Compound; Symmetry; System; Functional; Result; experiment
SrCa2TeO6; P-1, No. 2; -; r²SCAN; mean atomic volume 13.5 Å³ per atom; -
Ba3SrNb2O9; P-3m1, No. 164; -; r²SCAN; theoretical bandgap energy 3.46 eV; -
Li4Rh2PbAs; I-42d; -; GGA-PBE; magnetic moment 0.00 μ_B/atom; -
CsLuS2; R-3m; -; r2SCAN+rVV10; "ρ 5.63 g/cm^3; ΔE vs. competing phases -87 meV/atom; atomization energy per atom 4.98 eV per atom"; -
Cs2BaGe4; R3m, No. 160; -; r²SCAN; "ρ 4.54 g/cm^3; ΔE vs. competing phases 60 meV/atom; atomization energy per atom 3.09 eV per atom"; -
MnFeO4; Cmcm, No. 63; -; r2SCAN+U; heat of formation -1.40 eV per atom; -
AgInP2Se6; P-31c, No. 163; -; GGA-PBE; mean atomic volume 28.3 Å³ per atom; volume = 24.26 Å³/atom (diffraction)
NaScS2; I4_1/amd, No. 141; -; r²SCAN; heat of formation -1.93 eV per atom; -
BaRuH8; I-4m2, No. 119; -; r²SCAN; ΔE vs. competing phases -27 meV/atom; -
Mg(HSO4)2·H2O; C2/c, No. 15; -; r2SCAN+rVV10; mean atomic volume 10.0 Å³ per atom; MgH4S2O9 (P21/c): volume = 10.22 Å³/atom (diffraction)
SrTi2O5; Pmmn, No. 59; -; HSE; theoretical minimum direct band gap 4.87 eV; -
Ce3Cu3Sb4; I-43d; -; r2SCAN+rVV10; "ρ 7.87 g/cm^3; ΔE vs. competing phases -15 meV/atom; atomization energy per atom 4.53 eV per atom"; -
Os2WMo2Cl15; R32; -; r2SCAN+U+rVV10; heat of formation -0.91 eV per atom; -
NpRu3B2; P6/mmm; -; r²SCAN; "ρ 11.94 g/cm^3; ΔE vs. competing phases -56 meV/atom; atomization energy per atom 6.42 eV per atom; density of states at the Fermi level 0.59 per eV per atom"; -
Zn3Al2Te6; P1, No. 1; -; HSEsol; mean atomic volume 29.2 Å³ per atom; -
LaAgNb2O7; I-4m2, No. 119; -; r²SCAN; mean atomic volume 14.7 Å³ per atom; LaAgNb2O7 (I41/acd): volume = 14.63 Å³/atom (diffraction)
ZnRu2O4; Fd-3m; -; r²SCAN; "largest local moment 0.71 μ_B; μ0M 0.30 T; absolute DOS spin polarization at EF 100 %; energy change from FM to the most stable non-FM ordering 30 meV per magnetic atom"; -
Li2ScCu2Al; P4mm, No. 99; -; GGA-PBE; heat of formation -0.22 eV per atom; -
OsZn5; P6_3/mmc, No. 194; -; r²SCAN; "ρ 10.21 g/cm^3; atomization energy per atom 2.49 eV per atom; density of states at the Fermi level 0.45 per eV per atom"; -
Ba2Eu2Sb2O; I4/mmm, No. 139; -; r2SCAN+U, with Eu²⁺ and U = 5 eV; "energy position of the first unoccupied 4f state from r²SCAN+U 9.2 eV; top of the occupied 4f states (r2SCAN+U) -1.0 eV"; -
ThOs2Si2; I4/mmm; no spin; r²SCAN; "shear modulus 104 GPa; Young's modulus 265 GPa"; -
K3Sr2Bi3Se8; R-3m, No. 166; -; r2SCAN+rVV10; heat of formation -1.29 eV per atom; -
LaClF2; Cmcm, No. 63; -; r²SCAN; magnetic moment 0.00 μ_B/atom; -
U5Ga3N; P63/mcm; -; r²SCAN; theoretical bandgap energy 0.00 eV; -
PdGeF6; R-3; -; r2SCAN+rVV10; mean atomic volume 12.0 Å³ per atom; -
GdMg5Rh4; P4/m, No. 83; -; r²SCAN; magnetic moment 0.00 μ_B/atom; -
NaSnN; P6_3mc, No. 186; -; GGA-PBE; "ρ 4.73 g/cm^3; ΔE vs. competing phases 95 meV/atom; atomization energy per atom 3.23 eV per atom"; -
Li2CoSiO4; Pmn21; -; r²SCAN; mean atomic volume 10.1 Å³ per atom; -
Mg2CdAs2; Pm, No. 6; -; r2SCAN+rVV10; heat of formation -0.53 eV per atom; -
ZrSeS; Pnma, No. 62; -; r2SCAN+D3; mean atomic volume 24.8 Å³ per atom; -
Sr2CrRuO6; Fm-3m; -; r2SCAN+U; "largest local moment 2.24 μ_B; μ0M 0.00 T; energy change from FM to the most stable non-FM ordering -281 meV per magnetic atom"; -
CaGe2Cl4; R-3m, No. 166; -; HSEsol; magnetic moment 0.00 μ_B/atom; -